First-principles data

We ran PBEsol on the (101̄4) hexagonal ScW₂C₃ surface [P6₃/mmc] and found that its surface energy σ is 3.06 J m-2.
We ran r2SCAN on tetragonal Be₂ThGeN₄ [I4̄2m] and found that its volume is 10.9 A^3/atom.
We ran r2SCAN+rVV10 on monoclinic Ag₃AuGa₄Te₈ [Pc] and found that its crystallographic density D_x is 6.30 g/cc, its decomposition energy ΔE_d (compound minus competing phases) is 14 meV/atom and its cohesive energy (E_coh) is 3.12 eV per atom.
When Hg(NH2)Cl [Pmma] is calculated with rev-vdW-DF2, the enthalpy of formation is -0.38 eV per atom.
We ran r2SCAN on monoclinic Li₅Si₂B₁₂ [C2] and found that its crystallographic density D_x is 1.87 g/cc, its decomposition energy ΔE_d (compound minus competing phases) is 38 meV/atom, its cohesive energy (E_coh) is 5.03 eV per atom and its total DOS at the Fermi energy is 0.04 per eV per atom.
We ran r2SCAN+D4 on the (102̄) monoclinic TiSe₇ surface [P2₁/m] and found that its surface energy σ is 0.15 J m-2.
When the (100) monoclinic TlBaLaSi₃O₉ surface [Cc] is calculated with r2SCAN (remark: may be polar), the surface energy σ is 0.96 J m-2.
We ran r2SCAN on the (201̄) monoclinic La₄IrO₇ surface [C2/m] and found that its work function φ is 3.45 eV.
We ran r2SCAN+rVV10 on monoclinic PF₃ [Cm] (no spin) and found that its enthalpy of formation is -2.52 eV per atom.
We ran r2SCAN+rVV10 on rhombohedral KNaCl₂ [R3̄m] and found that its shear modulus of elasticity is 13 GPa and its Young's modulus (Y) is 34 GPa.
We ran r2SCAN on HfO2 [Pbcn] and found that its volume is 12.2 A^3/atom. As measured, HfO2 (P21/c) has a volume of 11.53 Å³/atom (diffraction).
We ran AMSET without the carriers' screening of phonons (r2SCAN's bands fitted to HSE06's, with spin-orbit coupling) on stannite-type Ag₂ZnSnS₄ and found that its AMSET hole drift mobility at T = 600 K is 10 cm²/(V s), its AMSET power factor S²σ at optimal hole doping at 600 K is 9.5 μW/(cm K²), its AMSET thermopower at 600 K for 10¹⁹ cm⁻³ hole doping is 453 μV/K, its figure of merit zT at 600 K and optimal hole doping, using an assumed value of κ_l is 0.44, its AMSET-calculated p-type mobility at 600 K along the axis with the second-highest mobility is 9 cm²/(V s) and its polar optical phonon scattering rate of holes in the pure crystal at 600 K is 158.2 per ps.
We ran Boltzmann equation in r2SCAN on monoclinic CuAuSiTe₃ [Cc] (temperature: 300) and found that its Tr(κ_L)/3 at 300 K from DFT (r2SCAN) and the Boltzmann transport equation is 0.58 W m⁻¹ K⁻¹, its mean ratio of phonon line width to phonon frequency at 300 K (DFT-BTE, r2SCAN) is 5.78 % and its r2SCAN BTE coherent share of κ_lat at 300 K is 16.29 %.
When η-AuSn4 [Ccce] is calculated with PBEsol, the crystallographic density D_x is 8.96 g/cc, the decomposition energy ΔE_d (compound minus competing phases) is -11 meV/atom and the total DOS at the Fermi energy is 0.46 per eV per atom. Experiment gives AuSn4 (η, PtSn4 type, Aea2) a density of 9.2 g/cm³.
We ran r2SCAN+U on rhombohedral MnFe₂TcO₆ [R3] and found that its largest atom-resolved magnetic moment is 4.04 μ_B, its magnetization is 0.22 T and its E(lowest non-FM order) − E(FM) is -244.9 meV per magnetic atom.
We ran r2SCAN+rVV10 on double perovskite Nd₂MgTiO₆ (remark: 4f moments left out) and found that its magnetic moment per atom is 0.00 μB per atom.
We ran the Boltzmann equation for a metal (r2SCAN, scaled by Ziman's formula, with PBEsol's spin-orbit correction) on rhombohedral HfAs [R3m] (spin-orbit: if heavy) and found that its ρ_ph(77 K) from Ziman's formula (r2SCAN, with any SOC correction) is 9.54 μΩ-cm.
When LiNbO3-type FeInO₃ is calculated with r2SCAN+U, the magnetic moment per atom is 0.00 μB per atom.
When monoclinic Rb₃Ag₂GaS₄ [P2₁/c] is calculated with r2SCAN+rVV10, the crystallographic density D_x is 3.77 g/cc, the decomposition energy ΔE_d (compound minus competing phases) is 30 meV/atom and the cohesive energy (E_coh) is 3.37 eV per atom.
When rhombohedral KNa₃Ta₂W₂O₁₂ [R3̄m] is calculated with r2SCAN, the crystallographic density D_x is 7.09 g/cc, the decomposition energy ΔE_d (compound minus competing phases) is 20 meV/atom, the cohesive energy (E_coh) is 6.09 eV per atom and the total DOS at the Fermi energy is 0.15 per eV per atom.
When Cu2TiO3 [Pmmn] is calculated with r2SCAN+U+rVV10, the volume is 10.4 A^3/atom.
When rhombohedral LiAsP₂S₆ [R3] is calculated with r2SCAN, the enthalpy of formation is -0.46 eV per atom.
We ran r2SCAN+rVV10 on NiW2Se4Cl2 [P-3m1] (temperature: 300) and found that its Γ_4ph/Γ_total of heat-carrying phonons at 300 K (r2SCAN, BTE) is 3.2 % and its phonon mean-free-path at a normalised accumulated thermal conductivity of 0.5 at 300 K (Peierls–Boltzmann equation, r²SCAN) is 117.3 nm.
We ran r2SCAN+U on orthorhombic NaCuO₂ [Cmcm] (temperature: 300) and found that its lattice thermal conductivity along the c axis at 300 K (BTE, r2SCAN+U) is 6.65 W m⁻¹ K⁻¹.